Formula & Space group & Case & Theory & Remark & Theoretical VBM–CBM gap [eV] & expt. \\
\hline
Nb$_{6}$Cu$_{7}$ & R-3m & - & HISS & - & 0.00 & - \\
Sc$_{4}$Ir$_{3}$Ag(11-20) surface & R-3m & film thickness 11.4 Å & vdW-DF3-opt2 & - & 0.00 & - \\
SrInAlTe$_{4}$(100) surface & P4/nbm & film thickness 12.4 Å & HSE06 & - & 1.91 & - \\
ZrSnSe$_{4}$ & P2$_{1}$/m & two-dimensional (2D) nanosheet, 1L & HSE12s & - & 1.37 & - \\
Nb$_{2}$Zr$_{2}$B$_{3}$ & C2/m & - & PBEsol+DMFT & - & 0.00 & - \\
Ta4VPd & Amm2 & - & PBEsol & - & 0.00 & - \\
PdCu$_{4}$Zn$_{5}$(110) surface & P4/mmm & film thickness 8.3 Å & HSE06 & - & 0.00 & - \\
CsAsH$_{2}$ & Cm & - & HSE06 & - & 2.64 & - \\
Zr$_{4}$PtGa(101) surface & P4/mcc & film thickness 8.4 Å & LDA & - & 0.00 & - \\
SrAg$_{2}$GeS$_{4}$ & I222 & - & HSE06 & - & 1.47 & SrAg2GeS4 (tetragonal Ag2BaGeS4 type, I-42m): band gap 1.73 eV (powder, diffuse reflectance) \\
ordered Zr$_{0.5}$Ti$_{0.5}$Se$_{2}$ & - & two-dimensional (2D) nanosheet & HSE06 & - & 0.59 & - \\
Sr4HgPb2 & R-3m & (0001) surface, 9.2 Å film & PBEsol & - & 0.27 & - \\
HfGaAlTl & F222 & - & LDA & - & 0.00 & - \\
MnTiF6 & Fm-3m & (001) surface, 11.9 Å film & HISS & - & 4.85 & - \\
Fe$_{4}$Ir(110) surface & I4/m & film thickness 13.7 Å & r²SCAN & - & 0.00 & - \\
ScHfZrAl$_{3}$ & Imm2 & - & r²SCAN & - & 0.00 & - \\
LaZn4 & Cmcm & (110) surface, 5.3 Å film & HISS & - & 0.00 & - \\
CaMn$_{4}$Ge$_{6}$(001) surface & I-42m & film thickness 13.1 Å & vdW-DF-C09 & - & 0.00 & - \\
AgTl$_{2}$CrCl$_{6}$(010) surface & C2/m & film thickness 10.3 Å & HSE06 & - & 3.05 & - \\
ScAl$_{2}$(10-10) surface & P6$_{3}$/mmc & film thickness 13.8 Å & r²SCAN & - & 0.00 & bulk ScAl2 (C15 (Cu2Mg type), Fd-3m): band gap 0 eV (a metal, no gap) \\
TiTa6Nb2 & P-3m1 & - & r2SCAN+D3(BJ) & - & 0.00 & - \\
SrPd$_{2}$Si$_{2}$(100) surface & I4/mmm & film thickness 4.3 Å & HSE06 & - & 0.00 & - \\
MoReSe4 & Pmmn & - & r2SCAN+SOC & - & 0.00 & - \\
YNi$_{2}$Zn$_{4}$ & - & (100)-oriented film, ≈10-Å-thick layer with the outermost Zn substituted by Mg, indices in the ordered crystal's lattice basis & HISS & - & 0.00 & - \\
Ca2BiF & P21/c & (001) surface, 3.4 Å film & vdW-DF3-opt1 & - & 0.83 & - \\
Sn2Te5 & C2/m & (100) surface, 17.5 Å film & TM & - & 0.86 & - \\
In$_{2}$BiO$_{5}$(100) surface & C2/c & film thickness 10.3 Å & HSE06 & doubtful: the cells may differ in a second way, such as a distortion that only some of them made, so their differences needn't come from the stated change & 0.00 & - \\
Cd$_{4}$ZnS$_{3}$Se$_{2}$(010) surface & Cm & film thickness 6.2 Å & HSE06 & - & 2.64 & - \\
Ti$_{5}$AuIn$_{4}$(110) surface & P4/mmm & film thickness 8.3 Å & HSE06 & - & 0.00 & - \\
La$_{2}$ZnCd$_{2}$Ga$_{2}$ & Cm & - & HSE12 & - & 0.00 & - \\
PtZn$_{3}$ & - & (100)-oriented film, approximately 8 Å thick, with Pd on the outermost Pt sites & PBEsol & - & 0.00 & - \\
Y2CS & P63/mmc & (11-20) surface, 3.7 Å film & HSE06 & - & 1.68 & - \\